First-principles data

[HSE06] InGaO2 in Pbca: theoretical band gap = 1.14 eV
[r2SCANh] YGa₁₅Al₁₆As₃₂ in I4̄2m: net magnetic moment = 0.00 μB/atom
[the study of adsorption in HSE06+D4 (starting from r2SCAN's structures)] Sc₂HfN₃(112̄2) in P3̄m1: adsorption energy of H by HSE06+D4 = -1.58 eV, adsorption energy of S by HSE06+D4 = -4.20 eV, adsorption energy of H less that of S by HSE06+D4 = 2.62 eV
[HSE06] Tl₂Ti₂O₅ in C2/m, neutral point defect V_{O}, O-rich chemical potentials: formation energy = 4.46 eV
[r2SCAN] Hg₃CdTe₄(110) in P4̄3m: surface energy = 0.18 J/m2
[r2SCAN] NaScTiO₄ in Pmc2₁: formation energy = -3.26 eV/atom
[RPBE] AgSn₄Se₈(011̄2) in R3̄m: surface energy = 0.14 J/m2
[r2SCAN] Fe₃Pt₄ in I4/mmm: density = 15.94 g/cm³, energy above competing phases = 76 meV/atom, cohesive energy = 5.50 eV/atom, states at Fermi level = 0.55 per eV per atom
[HSE06] AgZn₂BO₄ in I4̄2m: theoretical band gap = 2.16 eV
[r2SCAN+U] V2Mo2O11 in C2/c: net magnetic moment = 0.00 μB/atom
[r2SCAN] HfFeAl in Amm2 (remark: the magnetic order is undecided): largest atomic moment = 2.41 μB, magnetisation = 0.00 T, size of the spin polarisation at Fermi level = 0.00 %, lead of parallel spins over the best other order = -8 meV per magnetic atom
[r2SCAN] Ba₃Au₂(101̄1) in R3̄: adsorption energy of whole N2 in r2SCAN = -1.23 eV
[r2SCAN+rVV10] RbKAg₂ in Cmcm: density = 3.27 g/cm³, energy above competing phases = 104 meV/atom, cohesive energy = 1.92 eV/atom, states at Fermi level = 0.30 per eV per atom
[r2SCAN+rVV10] NaHg₂In₂ in I4/mmm: volume = 26.3 Å³/atom
[r2SCAN+rVV10] La₅Ge₄ in Pnma: bulk modulus = 58 GPa
[evGW0] tetragonal strontium molybdate: theoretical band gap = 6.58 eV
[r2SCAN] MnNi₁₅Zn₄(001) in P4/mmm: surface energy = 2.14 J/m2
[HSE06] monoclinic Gd₂MoO₆: theoretical least direct gap = 3.41 eV; vs measured: band gap 3.28 eV (powder, absorption edge from reflection spectrum)
[r2SCAN] Ru3Ir7 in C2/m: formation energy = -0.04 eV/atom
[r2SCAN+rVV10] LiMgPdGa in F4̄3m: bulk modulus = 88 GPa
[r2SCAN] PtGa26As27 in F-43m: density = 5.45 g/cm³, energy above competing phases = 39 meV/atom, cohesive energy = 3.33 eV/atom, states at Fermi level = 0.12 per eV per atom
[PBEsol] CuMnCl₃ in R3̄: largest atomic moment = 4.27 μB, magnetisation = 0.00 T, lead of parallel spins over the best other order = -17 meV per magnetic atom
[DD-r2SCANH with spin-orbit coupling] Mg₂Cd₃Se₅ in Cmc2₁: theoretical band gap = 2.81 eV
[r2SCAN] Ca5Al2Sb6 in Pbam: net magnetic moment = 0.00 μB/atom
[r2SCAN+rVV10] TaTe₂Cl₆ in P1̄: density = 4.24 g/cm³, energy above competing phases = -1 meV/atom, cohesive energy = 3.55 eV/atom
[r2SCAN] ThHf₄N₆(001) in Cmcm: work function = 2.99 eV
[HSE06, as a correction to r2SCAN+rVV10] CuHg₂GaS₄(102) in I4̄2m: ionisation energy by HSE06 = 5.91 eV, electron affinity by HSE06 = 4.84 eV
[r2SCAN] Sc2Mn3Ir in C2/m: elongation of the equilibrium shape = 1.09, flatness of the equilibrium shape = 1.01, mean surface energy of the equilibrium shape = 1.81 J/m², formation energy of a 5 nm particle = -0.243 eV per atom, sphericity of the equilibrium shape = 0.96
[HSE06, as a correction to r2SCAN+rVV10] BiTa₃O₉(102̄) in P2₁/m (remark: about 0.7 eV more on a face of like energy): ionisation energy by HSE06 = 7.93 eV, electron affinity by HSE06 = 3.65 eV
[HSE06] NbO(AsO4) in P4/n: theoretical band gap = 4.74 eV
[an optimally tuned hybrid (PBE-based)] MgHgZn2S4 in I-42m: tuned share of exact exchange at short range = 29.4 %, spread of the Wannier function that it's tuned on = 3.46 Å²
[r2SCAN] CuAlP₂S₆ in P2₁/c: net magnetic moment = 0.00 μB/atom